In the lab, MnCo2Si (Fm-3m) shows a saturation moment per atom of 1.268 μB (L2_1 full Heusler, 4 K, neutron diffraction). With BEEF-vdW, we obtain for full-Heusler MnCo2Si a net spin moment of 1.25 Bohr magnetons per atom.
With TASK, we obtain for Ba2SrAg6 (P6/mmm) a density of electronic states g(E) within roughly 0.4 eV on either side of the Fermi level of 0.341 states/eV per atom.
With r²SCAN+D3(BJ), we obtain for a neutral Al vacancy (site 1 of 2) in orthorhombic ordered Ga0.25Al0.75Sb (Pmm2) (32-atom cell) (remark: doubtful: the moment doesn't fit the electron count, so bands are partly filled on this k-mesh) a total magnetization of the cell of 1.889 Bohr magnetons and a largest atomic spin magnetic moment of 0.186 Bohr magnetons.
With r²SCAN, we obtain for IrPt4 (I4/m) a density of electronic states g(E) within roughly 0.4 eV on either side of the Fermi level of 1.362 states/eV per atom.
Calculations on BaCuO2 (P3121) with MACE-MPA-0 (machine-learned potential) yield a C44 of 33.22 GPa, an isotropic Poisson ratio (VRH) of 0.315, a longitudinal sound speed in the polycrystalline material of 4.513 km s⁻¹, a vt (polycrystal) of 2.346 km s⁻¹ and a Debye temperature from elastic constants of 305.5 K.
With HSE, we obtain for AgLiCdSiSe4 (I-4) an E_form of -0.72 eV per atom.
Calculations on an atomically thin sheet of monoclinic Hf2TaTe6 (C2/m) (2 layers) with r²SCAN+D3(BJ) yield a cleavage energy Ecl of 0.37 J/m².
With GGA-PBEsol, we obtain for a neutral B interstitial in CsZn2BO3Cl2 (R32) (36-atom cell, from the pure elements) a formation energy of 3.32 eV.